Computed values

DFT-HSE06 run on Cu2ZnGeTe4 in I-42m, Sn substituting for Cu, 1 in 8 finished: calculated maximum gap around the Fermi energy = 0.254 eV, calculated highest occupied to lowest unoccupied eigenvalue gap = 0.000 eV
DFT-HSE06 run on Cs₂PbSn₂Te₄ in C2/m, neutral Pb interstitial (Pbᵢ), 27-atom supercell finished: calculated maximum gap around the Fermi energy = 0.879 eV, calculated highest occupied to lowest unoccupied eigenvalue gap = 0.879 eV
DFT-HSE06 run on chalcopyrite AgAlS2 in I-42d, neutral Ag vacancy, 40-atom cell finished: calculated maximum gap around the Fermi energy = 3.252 eV, calculated highest occupied to lowest unoccupied eigenvalue gap = 0.000 eV [measured: undoped AgAlS2 (I-42d): band gap = 3.13 eV (single crystal, room-temperature gap)]
LAK run on Ti₂PtNiSi₂ in R3m, neutral antisite Pt on the Ti sublattice (Pt_Ti) (10-fold site), 24-atom supercell finished: calculated maximum gap around the Fermi energy = 0.623 eV, calculated highest occupied to lowest unoccupied eigenvalue gap = 0.000 eV